With PBEsol, we obtain for rhombohedral Ca2SSe in No. 160 a volume of 24.0 Å^3/atom.
Calculations on antiperovskite Sc3InN (-3% [111] uniaxial strain) with PBEsol yield a volume of 16.9 Å^3/atom. As measured, unstrained Sc3InN (Pm-3m) has a volume of 17.60 Å³/atom (diffraction).